Formula  Space group  Case  Method  Remark  Result  measured
W$_3$Mn$_3$Pt$_2$  P$\bar{6}$m2, no. 187  -3% biaxial strain in the (11-20) plane  DFT (PBEsol)  -  length of lattice vector a 5.397 Å; cell length c 4.110 Å; mass density 17.18 g cm⁻³; average nearest-neighbor distance 2.552 Å; minimum first-shell distance around Mn 2.506 Å; longest center-to-vertex distance in the Mn coordination polyhedron 3.092 Å  -
GeO$_2$ (germanium dioxide)  C2/c, no. 15  +1.6% biaxial strain in the (001) plane  DFT (PBE)  -  strain energy per atom 1.298 meV atom⁻¹; average in-plane stress (tensile positive) 1.103 GPa  -
Pb2HfNbO6  P4mm  -  vdW-DF-cx  -  electronic DOS in a window of about ±0.2 eV centered on the Fermi energy 0.449 states/eV per atom  -
Ni$_2$Pd  P$\bar{3}$m1, no. 164  -  EAM (force field)  without LO-TO splitting  highest-frequency Γ mode without LO–TO splitting 259 cm⁻¹  -
CoI$_2$ (cobalt(II) iodide)  P$\bar{3}$m1, no. 164  at 0.5 GPa  rev-vdW-DF2  -  length of lattice vector a 3.840 Å; cell length c 6.150 Å; mass density 6.613 g cm⁻³; average nearest-neighbor distance 2.647 Å; minimum first-shell distance around Co 2.647 Å; longest center-to-vertex distance in the Co coordination polyhedron 2.647 Å  CoI2 (CdI2 type, P-3m1) at ambient pressure: a = 3.96, c = 6.65 Å; CoI2 (α, P-3m1) at ambient pressure: density = 5.68 g/cm³
NiAgCuAl  F$\bar{4}$3m, no. 216  -  r2SCAN+rVV10  doubtful: it includes the strain energy of another functional's geometry  heat of formation -0.04 eV atom⁻¹  -
YAlSe$_3$  R32, no. 155  -1% biaxial strain in the (0001) plane  DFT (PBEsol)  -  out-of-plane strain normal to (0001) 1.054 %  -
MnAuAl4  I422  +1.5% uniaxial strain along [001], other dimensions held  DFT (PBE)  doubtful  strain energy per atom 1.877 meV atom⁻¹  -
Li$_2$FeCoP$_2$  P$\bar{4}$m2, no. 115  +1% biaxial strain in the (001) plane  CHGNet 0.3.0 (machine-learned potential)  -  volume 13.0 Å^3/atom  -
BaMn$_2$Bi$_2$  I4/mmm, no. 139  -  DFT (LDA)  -  highest spin moment of any atom 3.668 μB  ordered moment = 3.83 μB (for Mn, at 4 K, by neutron diffraction, on a single crystal)
Sb$_2$GeO$_5$  Cmc2$_1$, no. 36  +2.25% shear strain between [100] and [001]  MACE-MPA-0+D3(BJ) (machine-learned potential)  -  strain energy per atom 0.323 meV atom⁻¹; shear stress 0.319 GPa  -
InPb$_4$Te$_5$  I4/mmm, no. 139  -2% uniaxial strain along [100]  DFT (PBEsol)  -  volume 32.5 Å^3/atom  -
BiFeO$_3$ (bismuth ferrite)  P4mm, no. 99  +3% biaxial strain in the (001) plane  rev-vdW-DF2  -  volume 13.3 Å^3/atom  unstrained BiFeO3 (R3c): volume = 12.48 Å³/atom (diffraction)
InBNAs  Pmm2, no. 25  -  revTPSS  doubtful: it includes the strain energy of another functional's geometry  heat of formation 0.00 eV atom⁻¹  -
SnWO$_5$  I4mm, no. 107  -  DFT (PBE)  -  conduction-band effective mass 0.91 m_0  -
hcp nickel  -  -  DFT (PBEsol)  without LO-TO splitting  highest-frequency Γ mode without LO–TO splitting 306 cm⁻¹  -
Zr$_3$N$_2$O$_3$  Cmc2$_1$, no. 36  +1.5% biaxial strain in the (001) plane  MACE-MPA-0 (machine-learned potential)  -  volume 15.1 Å^3/atom  -
IrMoO$_4$  Cmmm, no. 65  -  DFT (PBE)  not the ground state  volume 11.2 Å^3/atom  -
Nb3CN  R3m  -  DFT (PBEsol)  -  ρ$_0$ × λ (∥ c) 9.334 10⁻¹⁶ Ω m²  -
hcp iridium  -  at 20 GPa  DFT (PBEsol)  -  electronic DOS in a window of about ±0.2 eV centered on the Fermi energy 1.052 states/eV per atom  -
ordered Sn$_{0.5}$Si$_{0.5}$O$_2$  Cmmm, no. 65  -  hybrid DFT (HSE06)  -  theoretical smallest valence-to-conduction band gap at the same k-point 3.594 eV  -
Sb$_2$Se$_2$Te  R$\bar{3}$m, no. 166  +2% biaxial strain in the (0001) plane  PBE+D3  -  strain energy per atom 5.588 meV atom⁻¹; average in-plane stress (tensile positive) 1.519 GPa  -
NaCl-type strontium telluride  -  +0.8% biaxial strain in the (001) plane  HSE06@PBE  -  theoretical E$_g$ 2.42 eV  unstrained SrTe (Fm-3m): smallest direct gap = 3.6 eV (optical spectroscopy)
AgScF4  R-3m  -  DFT (PBE)  without LO-TO splitting  highest-frequency Γ mode without LO–TO splitting 447 cm⁻¹  -